Compound; Symmetry; Functional; Remark; Result; lab value
Cu2Ni2PdF10; P21/c; a study of an altermagnet's splitting in HSE06 (with r2SCAN+U's k-mesh correction); from a coarse k-mesh; average altermagnetic spin splitting (HSE06) 0.041 eV; -
PbGeTeO6; P312; PBEsol, harmonic; -; "lowest Γ-point optical phonon frequency (PBEsol, negative if imaginary) 79 cm^-1; PBEsol maximum zone-center phonon frequency without the nonanalytic term 673 cm^-1; lowest cell-doubling zone-boundary phonon frequency from PBEsol (imaginary frequencies given as negative) 45 cm^-1; most negative phonon frequency (PBEsol, 0 if no imaginary modes) 0 cm^-1; maximum lattice vibrational frequency at the PBEsol level 693 cm^-1; centroid of the PBEsol phonon density of states 363 cm^-1"; -
Mg1 Ni4 Ti1; F-43m; DFT-r2SCAN; -; theoretical bandgap energy 0.00 eV; -
Cr1 Cu1 F6 K1; I-4m2; DFT-r2SCAN; -; "ρ 3.64 g/cm^3; cohesive energy 4.18 eV per atom"; -
rhombohedral FeF3; R-3c; r2SCAN+rVV10; -; theoretical min. direct gap 2.89 eV; -
Na4FeO4; P-1; DFT-PBE; -; "largest local moment 2.67 μB; magnetisation μ_0M 0.00 T; magnetic energy difference ΔE = E_other − E_FM (lowest-energy other order) -14 meV per magnetic atom"; ordered moment = 3.36 μB (for Fe, give or take 0.12, at 2 K, by neutron diffraction, on a powder)
Mo1 Sb2 Ti5; I4/mcm; DFT-r2SCAN; -; volume per atom 18.1 Å3/atom; -
As1 Fe1 Mn3 Sn1; Pmm2; DFT-r2SCAN; -; total magnetic moment per atom 0.96 μB per atom; -